Simulation summary

| Compound | Space group | System | Functional | Average volume per atom [A^3/atom] | experiment |
|---|---|---|---|---|---|
| ordered Ba0.75Sr0.25Te | Pm-3m | +1% uniaxial strain along [110] | GGA-PBEsol | 41 | - |
| CdZnAsCl | R3m | at 0.5 GPa | PET-OMAD-S (machine-learned potential) | 25 | - |
| In2AlN3 | Imm2 | - | GGA-PBEsol | 14 | - |
| Si2C | P3m1 | at 2 GPa | MACE-MPA-0 (machine-learned potential) | 13 | - |
| AlB3N4 | Imm2 | at 6 GPa | MACE-MPA-0+D3(BJ) (machine-learned potential) | 9 | - |
| ordered In0.8Al0.2N | I4/mmm | - | revPBE | 13 | - |
| ordered HfS1.5Se0.5 | P3m1 | - | MACE-MPA-0+D3(BJ) (machine-learned potential) | 22 | - |
| alpha-Ti | P63/mmc | - | GFN1-xTB (tight binding) | 18 | volume = 17.64 Å³/atom (diffraction) |